PBEsol run on BAlN2 (No. 115), O on the N site (ON), 6.25% O-doped, at a (001) biaxial strain of -1% (ordered structure's axes) (remark: doubtful: the moment doesn't fit the electron count, so bands are partly filled on this k-mesh) finished: computed largest eigenvalue gap in the neighborhood of the Fermi level = 1.921 eV, computed HOMO-LUMO energy gap ΔE_HL = 0.000 eV
PET-OMat-S (machine-learned potential) run on SnC (tin monocarbide) (No. 160), neutral Sn vacancy defect (VSn) (site 4 of 4), 32-atom cell, C-rich growth conditions finished: E_f = 5.84 eV
PET-OMat-S (machine-learned potential) run on InSb (indium monoantimonide) (No. 63), Sn on the In site (SnIn) (next to 6 Sb), 1 out of 12 finished: substitution energy E_sub = 0.13 eV
PBEsol run on HfNF (No. 216), (1 1 0) face, 16.3 Å thin film finished: E_vac − E_VBM = 5.03 eV
HSE06+D3(BJ)-ATM run on HgMg3Zn2S4Se2 (No. 8) finished: computed band gap = 2.28 eV
LDA run on γ′-Cu3Al, (1 0 0) face, 4.2 Å thin film (remark: doubtful: it includes the strain energy of another functional's geometry) finished: surface energy γ = 1.65 J/m²
PBEsol run on MgH2O2, Cd on the Mg site (CdMg) in a sheet, 1 out of 7 finished: E_vac − E_VBM = 4.21 eV
PBE run on CdSnO3 (Pnma), (001) surface, 8.3 Å film finished: EA = 5.95 eV
LDA run on MgCdZn2O4 (P3m1) finished: conduction-band effective mass = 0.17 m0
PBE run on BiSbO4 (bismuth antimonate) (No. 65) finished: V/N = 14.8 A^3/atom [measured: BiSbO4 (C2/c): volume = 12.86 Å³/atom (293 K, diffraction)]
PBEsol run on Cd5S4Te (No. 160), (11-20) face, 4.2 Å thin film finished: surface energy γ = 0.29 J/m²
LDA run on Fe4O3F5 (No. 38), neutral O vacancy defect (VO) (site 2 of 3), supercell size: 24 atoms finished: electronic density of states near the Fermi level (within about 0.4 eV) = 0.588 states/eV per atom, spin polarisation near the Fermi level = -2.18 %, total magnetization of the cell = 0.719 μ_B, maximum atom-resolved spin moment = 3.648 μ_B
PBE+D3(BJ) run on K3Cl2Br (Immm), (001) surface, 13.8 Å film finished: EA = 0.73 eV
r²SCAN run on cadmium zinc oxide (CdZnO2) (No. 156) (remark: doubtful: it includes the strain energy of another functional's geometry) finished: enthalpy of formation = -1.36 eV atom⁻¹
revPBE run on intermetallic Fe2CoPd (No. 123), (1 1 0) face, 3.8 Å thin film (remark: doubtful) finished: spin polarisation near the Fermi level = -61.47 %
PBEsol run on Al3InSb2As2 (No. 25), neutral In-on-As antisite defect (InAs) (next to 2 Al and 2 In), supercell size: 32 atoms finished: mean outward NN displacement Δr around the defect = 0.135 angstrom, largest host-atom relaxation distance = 0.258 angstrom
PW91 run on SnSiTe, two-dimensional crystal finished: vacuum work function = 4.85 eV
r²SCAN run on LiFeAs (lithium iron arsenide) (No. 129), (1 0 0) face, 7.6 Å thin film finished: computed band gap = 0.00 eV
PBE run on intermetallic VPt3 (No. 221), (1 1 1) face, 9.0 Å thin film finished: electronic density of states near the Fermi level (within about 0.2 eV) = 1.211 states/eV per atom, spin polarisation near the Fermi level = 60.18 %, maximum atom-resolved spin moment = 1.202 μ_B
PBE run on cobalt nickel silicide (CoNiSi4) (No. 59), neutral Co-on-Ni antisite defect (CoNi), supercell size: 24 atoms finished: electronic density of states near the Fermi level (within about 0.4 eV) = 0.243 states/eV per atom
AM05 run on TiSiO4 (P2), neutral O vacancy (site 4 of 6), 36-atom cell, from the pure elements finished: E_f = 4.96 eV
PET-MAD-S 1.6 (machine-learned potential) run on AgHF2 (R-3m), (11-20) surface, 3.7 Å film finished: surface energy γ = 0.24 J/m²
PET-OMAD-S+D3(BJ) (machine-learned potential) run on 1T-HfS2 (P-3m1), sheet, 3 layers finished: cleavage energy = 0.69 J/m²
LDA run on TaSe2 (tantalum(IV) selenide) (No. 194), vanadium on the Ta site, 1 out of 8 finished: electronic density of states near the Fermi level (within about 0.4 eV) = 0.659 states/eV per atom, spin polarisation near the Fermi level = -0.28 %, total magnetization of the cell = 0.271 μ_B, maximum atom-resolved spin moment = 0.155 μ_B
r²SCAN run on rock salt magnesium telluride, (1 1 0) face, 16.7 Å thin film finished: average nearest-neighbor distance = 2.858 angstrom, separation of the film's two opposite outermost atomic planes = 15.02 angstrom, smallest interatomic separation = 2.772 angstrom
LDA run on barium copper phosphide (BaCuP) (No. 194), neutral Cu vacancy defect (VCu), 24-atom supercell, referenced to the pure elements finished: E_f = 0.87 eV
PBE run on Ga3AsSb2 (No. 156), (11-20) face, 4.3 Å thin film finished: computed smallest valence-to-conduction band gap at the same k-point = 1.402 eV
PBE run on Ru3IrO8 (Cmmm), Bi substituting for Ru (site 2 of 2), 1 in 6 finished: lattice constant a = 6.479 angstrom, lattice constant b = 6.536 angstrom, lattice parameter c = 6.395 angstrom, average distance from the dopant site to its 6 nearest neighbors = 2.185 angstrom, lattice volume change on a per-atom basis = 5.233 %
PBE run on cesium zinc bromide (CsZnBr3) (No. 194) (remark: doubtful) finished: directional harmonic mean hole mass ⟨1/m_h*⟩⁻¹ = 1.706 m0
PBE run on chalcopyrite zinc germanium diarsenide (No. 122), (1 1 0) face, 10.2 Å thin film finished: computed band gap = 0.44 eV [measured: bulk ZnGeAs2 (chalcopyrite, I-42d): band gap = 1.16 eV]
HSE03 run on Sr (strontium), film, in (10-10) orientation,, with a thickness of about 7 Å (remark: doubtful: this k-mesh is coarse for a metal) finished: vacuum work function = 2.60 eV
MACE-MPA-0 (machine-learned potential) run on barium aluminum phosphide (BaAl2P2) (No. 194) finished: enthalpy of formation = -0.66 eV atom⁻¹